* C10H24N2NiO6 (space group C2, monoclinic), pressure: 1 GPa: r2SCAN+rVV10 (remark: doubtful: two programs disagree under rVV10) length of lattice vector b 6.090 Å, (V − V0)/V0 -6.794 % [experiment: C10H24N2NiO6 (C2): a = 9.85, b = 6.428, c = 13.097 Å (single crystal, 150 K, single-crystal X-ray diffraction, on the paper's own axes)]